At the LDA+U level, the (10-10) surface of wurtzite ZnO (space group P63mc) (8.4 Å film) shows an ionization potential (IP) of 6.62 eV. Experiment gives it an ionisation energy of 8 eV ((10-10) face). At the DFT-LDA level, an atomically thin sheet of WAsBr (under +2% of biaxial strain in its plane) (remark: doubtful) shows an ionization potential (IP) of 6.10 eV. According to r2SCAN+rVV10, a sheet of 3R-MoSe2 (space group R3m) (3 layers) (remark: doubtful) has an ionization potential (IP) of 5.22 eV. At the GGA-PBE level, the (11-20) ordered Ga0.5Al0.5As surface (space group #156) (8.1 Å film) shows an ionization potential (IP) of 5.35 eV.